Na2ZnSnS4 (space group I-4) was studied in r2SCAN, where its volume equals 25 Å³/atom.

NaV3O7 (space group Pnma) was studied in r²SCAN+U, where its volume equals 13 Å³/atom.

Within vdW-DF3-opt2, La2PBr2 (space group P-3m1) is found to have an energy of formation of -1.9 eV/atom.

A neutral missing Bi atom (v_Bi) in Bi2GeO5 (space group Cmc2_1) was studied in r2SCAN, where its change of the net moment by a vacancy equals 1 μB.

Within r2SCAN, 2H-AgInO2 (space group P6_3/mmc) is found to have a shear modulus of 32 GPa and a Young's modulus of 88 GPa.

Within r²SCAN+rVV10, CuIn2Ga2Sb2PTe2 (space group I-4m2) is found to have a shear modulus of 27 GPa and a Young's modulus of 70 GPa.

Within G0W0 with spin-orbit coupling, monoclinic ZrO2 (space group P21/c) is found to have a computed band gap of 5.6 eV. As measured, ZrO2 (P21/c) has a band gap of 5.5 eV.

a Nb2Cu3Ga(11-20) slab (space group P6_3/mmc) was studied in r2SCAN, where its surface energy equals 2.0 J/m2.

Hf3Ga2Sb (space group Pbcm) was studied in r2SCAN, where its energy of formation equals -0.6 eV/atom.

B6P (space group R-3m) was studied in r²SCAN+rVV10, where its density equals 2.61 g/cm³, its energy above competing phases equals -184 meV/atom and its cohesive energy equals 6.23 eV/atom. When B6P (R-3m) is measured, the density is 2.599 g/cm³ (boron carbide type, 300 K, pycnometric).

VS2I2 (space group P-1) was studied in HSE06, where its computed band gap equals 2.0 eV.

AlTi2V2N3 (space group P63/mmc) was studied in r²SCAN+rVV10, where its shear modulus equals 156 GPa and its Young's modulus equals 376 GPa.